First-principles data

Bi2AsSb3Se4Te5, sheet; PBEsol+D3 (remark: doubtful); ionization potential: 4.80 eV
B2 NiMn (#221); MACE-MPA-0 (machine-learned potential); volume: 12.6 Å³/atom [experiment: volume = 13.23 Å³/atom (diffraction)]
Ti4C3N (#221), -1.5% strain applied along the [001] axis; PBE+D2; density of states within about 0.2 eV of the Fermi level: 0.223 states/eV per atom; energy relative to the unstrained cell: 3.725 meV/atom; uniaxial stress, positive in tension: -8.052 GPa
Pb3CdSe4 (#12), +1.5% (100) biaxial strain; PBE0@PBE; calculated band gap: 1.76 eV
Sb2GaN3 (#8), same cell size and shape as In2GaN3; LDA; density of states within about 0.4 eV of the Fermi level: 0.222 states/eV per atom
Zn3SeTe2 (#36), +4.5% (001) biaxial strain; PBE+D3; energy relative to the unstrained cell: 32.40 meV/atom; mean in-plane stress, positive in tension: 3.915 GPa
WTaS2Se2 (#6); optB88-vdW (remark: doubtful: it includes the strain energy of another functional's geometry); formation energy: -0.90 eV/atom
IrPtNi6Si8 (#6); PBEsol; density: 7.977 g/cm³; mean distance to the nearest neighbour: 2.294 Å; lattice constant a: 5.194 Å; lattice constant b: 3.390 Å; lattice constant c: 11.40 Å; β of the conventional cell: 90.14 °
Al2PSb (#160), -1% (0001) biaxial strain; PET-OMat-S (machine-learned potential); energy relative to the unstrained cell: 1.881 meV/atom; mean in-plane stress, positive in tension: -1.207 GPa
Fe3CoPdNi7 (Pmm2); EAM (force field) (remark: without LO-TO splitting); highest zone-center phonon: 301 cm-1
NiSi2 (#225); PBEsol; lowest optical phonon at the zone centre (negative if imaginary): 317.4 cm⁻¹
Lu2MnS4 (Fd-3m), +1.5% uniaxial strain along [110]; PBE; magnetic moment: 0.71 μB/atom
Cs3MgCl5 (#140); PBEsol; shear modulus (Hill average): 7.59 GPa; Young's modulus (Hill average): 19.12 GPa; elastic constant C11: 19.25 GPa; elastic constant C12: 8.09 GPa; elastic constant C13: 10.85 GPa
CrTaO4 (#65); PBE; density: 7.411 g/cm³; mean distance to the nearest neighbour: 1.996 Å; lattice constant a: 6.519 Å; lattice constant b: 6.640 Å; lattice constant c: 3.074 Å; mean distance from the Ta site to its 6 nearest neighbours: 2.003 Å
rhombohedral Bi; r2SCAN; density of states within about 0.2 eV of the Fermi level: 0.072 states/eV per atom
AgCuO (#63), -3% (100) biaxial strain; PBEsol; lattice constant a: 4.786 Å; lattice constant b: 5.690 Å; lattice constant c: 5.676 Å; density: 8.054 g/cm³; mean distance to the nearest neighbour: 1.967 Å; shortest distance from O to its first shell of neighbours: 1.815 Å